Simulation summary

Crystal  Space group  System  Theory  Remark  Calculated minimum direct band gap [eV]  measured
trigonal AsGe2SbTe5  P3m1  (0001) biaxial strain, ε∥ = +1.6%, ε⊥ = 0  DFT (LDA)  -  0.375  -
wurtzite AlSb  P63mc  (0001) biaxial strain, ε∥ = +1.5%, ε⊥ = 0  DFT (LDA)  -  0.740  unstrained AlSb (F-43m): smallest direct gap 2.2 eV
GaTe  -  sheet  DFT-HSE06  -  2.049  -
orthorhombic BaCl2  -  -  DFT-PBE  -  5.148  -
cubic GaP  -  -  GW (G₀W₀@PBE)  -  2.411  smallest direct gap 2.78 eV (E0 end point of the alloy series)
WMo3S4Te4  Pm  +3% biaxial strain in the (001) plane, other dimensions held  MS2  -  1.018  -
matlockite-type BaFI  P4/nmm  -  PBE0  -  5.608  -
hexagonal ordered W0.75Mo0.25S2  P-6m2  in the W3MoSe8 lattice  PBE0@PBE  -  2.296  W0.75Mo0.25S2 (alloy, P63/mmc): band gap 2.27 eV (1 layer, 300 K, scanning tunnelling spectroscopy)
orthorhombic O9Pb3Ti2Zr  Pmm2  (001) plane strained biaxially by +1.6%  PBE0  -  4.447  -
orthorhombic Cl2OSr2  Cmmm  pressure: 1.5 GPa  HSE06@PBE  -  5.454  -
orthorhombic perovskite BaO3Ti  -  -  PBE0  -  4.591  BaO3Ti (tetragonal, P4mm): smallest direct gap 3.05 eV (single crystal, 298 K, from k^2 extrapolation, optical absorption edge)
tetragonal Br6GeK2  P4/mnc  in the K2SnBr6 lattice  HSE06@PBE  -  2.034  -
tetragonal Ba2Hf3O9Sr  P4mm  in the Ba2SrTi3O9 lattice  PW91  -  3.770  -
rhombohedral KO2Sc  R-3m  -  mBJ  -  5.697  -
hexagonal BrCl2Li3  P-6m2  -  PBE+D3(BJ)  -  4.857  -
trigonal Bi2GeSb2Te7  P-3m1  -  HSE06@PBE  doubtful: the step to a band edge, which was taken from another method's bands, may not hold here  0.430  -
rhombohedral AlGa2InO6  R3  -  revPBE  -  2.378  -
monoclinic CNa2O3  -  uniaxial strain ∥ [001]: +2%  DFT-PBEsol  -  3.913  -
alpha-Li3Sb  -  -  B3PW91  -  2.989  Li3Sb (Fm-3m): smallest direct gap 3.1 eV (film, optical)
tetragonal O6Sr2TiZr  I4/m  -  optB86b-vdW  -  2.715  -
trigonal Cu2GaInO4  P-3m1  -  DFT-HSE06  -  3.015  -
MgSiO3  R32  +2.4% uniaxial strain along [1-100], other dimensions held  HSE06@PBE  -  6.624  unstrained MgSiO3 (enstatite, Pbca): band gap 8.8 eV (300 K, normal-incidence specular reflectance)
HfSnO4  Cmmm  -  DFT-HSE06  -  4.288  -
monoclinic CClLaN2  P21/m  -  DFT-HSE06  -  5.156  -